Computed values

PBEsol predicts that WP (P-6m2) has a DOS within ~0.2 eV of EF of 0.372 states/eV per atom, an average band velocity magnitude at EF of 6.964 10⁵ m/s, an isotropic shear modulus μ (Hill approximation) of 150.0 GPa, a Young's modulus (Voigt–Reuss–Hill average) of 377.0 GPa, an elastic stiffness coefficient c11 of 392.5 GPa and an elastic stiffness coefficient c12 of 147.7 GPa.
r2SCAN gives CsCl-type cesium auride (Pm-3m) a mean atomic volume of 39 A^3/atom. Experimentally, CsAu (Pm-3m) has a volume of 38.71 Å³/atom (diffraction).
MACE-MPA-0 (machine-learned potential) predicts that ScZn5 (P6/mmm) has an isotropic shear modulus μ (Hill approximation) of 52.61 GPa, a Young's modulus (Voigt–Reuss–Hill average) of 129.4 GPa, an elastic stiffness coefficient c11 of 134.7 GPa, an elastic stiffness coefficient c12 of 41.78 GPa, an elastic stiffness coefficient c13 of 48.10 GPa and an elastic stiffness coefficient c33 of 180.1 GPa.
LDA predicts that tetragonal Al2 Co1 Ni1 (P4/mmm) has a mean atomic volume of 11 A^3/atom.
PBE gives rhombohedral Ge1 N4 Si2 (R3m) (uniaxial [0001] strain of +1.5%) a strain energy of 3.875 meV atom⁻¹ and an applied uniaxial stress (σ > 0 for tension) of 9.070 GPa.
r2SCAN+rVV10 gives tetragonal O6 Pb2 Sn1 Ti1 (I4mm) (under 6 GPa) a calculated energy gap of 3.0 eV.
PBEsol predicts that rhombohedral LiAsO3 (lithium metaarsenate) (R-3c) ((0001) in-plane biaxial strain of +1%) has a mean atomic volume of 11 A^3/atom. When unstrained LiAsO3 (R-3) is measured, the volume is 9.48 Å³/atom (diffraction).
optB86b-vdW predicts that monoclinic Au2 Pb1 S3 (Cc) (uniaxial [010] strain of +0.5%) has an average electron effective mass of 0.35 m₀.
rev-vdW-DF2 gives wurtzite aluminum antimonide a calculated minimum direct band gap of 0.973 eV. In the lab, AlSb (F-43m) shows a smallest direct gap of 2.39 eV (extrapolated to 0 K).
r2SCAN predicts that rhombohedral YAlO3 (yttrium orthoaluminate) (R32) has a bulk modulus B0 of 188 GPa. Experimentally, YAlO3 (Pnma) has a bulk modulus of 192 GPa (isothermal equation of state from diffraction to 8.8 GPa).
SevenNet-l3i5 (machine-learned potential) predicts that rhombohedral ordered Ge0.2Si0.8C (R3m) has a lowest q = 0 optical phonon frequency ν_opt (minus sign if imaginary) of 116.2 cm⁻¹.
PBE gives hexagonal SnSb (tin antimonide) (P-6m2) a DOS within ~0.4 eV of EF of 0.540 states/eV per atom.
PBEsol predicts that trigonal In1 Li1 Se1 Te1 (P3m1) has a mean atomic volume of 24 A^3/atom.
PBEsol gives tetragonal ordered CuGa0.5Al0.5Se2 (I-4) an orientationally averaged effective hole mass (harmonic average) of 0.197 m₀.
PBE gives MgCdSn2O6 (R3) (at 8 GPa) a mean atomic volume of 12 A^3/atom.
PW91 predicts that monoclinic ordered In0.25Al0.75Sb (Pm) (under 0.5 GPa) has a calculated minimum direct band gap of 0.766 eV.
PBEsol gives trigonal ordered Hg0.5Zn0.5Se (P3m1) ((10-10) in-plane biaxial strain of -0.8%) a calculated energy gap of 0.0 eV.
rVV10 predicts that trigonal ordered SbTe0.5Se0.5 (P3m1) has an E_f of -0.2 eV per atom.
LDA gives hexagonal TaP (tantalum phosphide) (P-6m2) (+2.4% equibiaxial strain in (0001), other strain components zero) a calculated energy gap of 0.0 eV. In experiments on unstrained TaP (I41md), the band gap is 0 eV (metallic, no gap).
GW (G0W0@PBEsol) gives tetragonal ordered In0.5Al0.5P (P-4m2) a calculated energy gap of 2.2 eV. Measurements on In0.5Al0.5P (alloy, F-43m) find a smallest direct gap of 2.69 eV (film, 5 K).
SevenNet-l3i5 (machine-learned potential) predicts that tetragonal Co2 Ga2 Hf1 (I4/mmm) ([001] axis strained by +2%, remaining dimensions unchanged) has a strain energy of 2.672 meV atom⁻¹ and an applied uniaxial stress (σ > 0 for tension) of 2.881 GPa.
RPBE gives tetragonal Ge1 Hg2 Se4 (I-4) a mean atomic volume of 31 A^3/atom. In experiments on it, the volume is 25.87 Å³/atom (150 K, diffraction).
AM05 gives monoclinic ordered Hf0.5Zr0.5O2 (Pc) (uniaxial [010] strain of -1%) a strain energy of 1.133 meV atom⁻¹ and an applied uniaxial stress (σ > 0 for tension) of -3.042 GPa.
r2SCAN predicts that tetragonal Au1 Se2 Tl1 (I-4m2) has a calculated energy gap of 0.0 eV.
AM05 predicts that monoclinic Al6 Pt6 W1 (Cm) ((001) in-plane biaxial strain of -2%) has a DOS within ~0.4 eV of EF of 0.420 states/eV per atom.
MACE-MPA-0 (machine-learned potential) predicts that ZrVN2 (P4/mmm) has an isotropic shear modulus μ (Hill approximation) of 100.7 GPa, a Young's modulus (Voigt–Reuss–Hill average) of 263.7 GPa, an elastic stiffness coefficient c11 of 364.8 GPa, an elastic stiffness coefficient c12 of 171.2 GPa, an elastic stiffness coefficient c13 of 144.4 GPa and an elastic stiffness coefficient c33 of 421.4 GPa.
PBE+D3(BJ) gives orthorhombic mercury oxide (remark: doubtful) a unit cell dimension b of 5.573 Å, an average nearest-neighbour interatomic distance of 2.066 Å, a minimum first-shell coordination distance d_min of Hg of 2.066 Å and a distance from Hg to its farthest first-shell neighbor of 2.072 Å. In the lab, it shows a = 6.612, b = 5.52, c = 3.521 Å (on the paper's own axes).
PW91 gives a sheet of MoTe2 (molybdenum ditelluride) (uniaxial strain of +4.5% in the sheet plane, transverse to the shortest primitive vector) an ionization potential of 5.0 eV.
PBE gives CuAu-I ordered In0.5Ga0.5As (P-4m2) ((001) in-plane biaxial strain of +0.75%) a lattice parameter a of 4.246 Å, a c of 5.953 Å, a crystallographic density Dx of 5.174 g/cc, an average nearest-neighbour interatomic distance of 2.562 Å, a minimum first-shell coordination distance d_min of Ga of 2.529 Å and a distance from Ga to its farthest first-shell neighbor of 2.529 Å.
SCAN gives tetragonal Co1 Ni1 Sn1 Zn1 (P4mm) ((001) in-plane biaxial strain of +2.4%) a DOS within ~0.2 eV of EF of 0.485 states/eV per atom, a spin polarization near the Fermi level of -21.55 % and a largest local magnetic moment (spin contribution) of 1.357 μ_B.
optB88-vdW gives Cd4As2Se (P-6m2) an E_f of -0.2 eV per atom.
rev-vdW-DF2 predicts that orthorhombic B7 In1 N8 (Amm2) has an average electron effective mass of 0.90 m₀.